orthorhombic O3 Sc1 Ti1 [Pnma, orthorhombic], (010) surface
functional: r2SCAN meta-GGA
surface energy per unit area: 1.4 J/m²

rhombohedral Dy<sub>2</sub>O<sub>3</sub> (dysprosia) [R-3m, rhombohedral]
functional: r2SCAN meta-GGA
remark: 4f moments left out
net spin moment: 0.0 μB per atom

monoclinic Br10 C2 Ca3 Pr4 [C2/m, monoclinic]
functional: r2SCAN+rVV10
mean atomic volume: 30 Å3/atom

triclinic O16 Sn1 Zr7 [P1, triclinic]
functional: r2SCAN meta-GGA
formation energy per atom: -3.5 eV atom⁻¹

tetragonal Ca1 F6 Sr2 [I4/mmm, tetragonal], ion: Mn2+, site: Sr
functional: a hybrid's calculation of manganese's light (HSE06 ΔSCF on r2SCAN+U's structure, scaled to measurement)
luminescence energy of divalent manganese: 2.4 eV

tetragonal Fe1 Ni1 Si2 Y1 [I-4m2, tetragonal], (116) surface
functional: r2SCAN meta-GGA
work function Φ: 4.0 eV

monoclinic Mg12 O48 Se1 W11 [C2, monoclinic]
functional: r2SCANh
mean atomic volume: 11 Å3/atom

orthorhombic Al1 As2 In3 Sb2 [P222<sub>1</sub>, orthorhombic]
functional: r2SCAN+rVV10
formation energy per atom: -0.3 eV atom⁻¹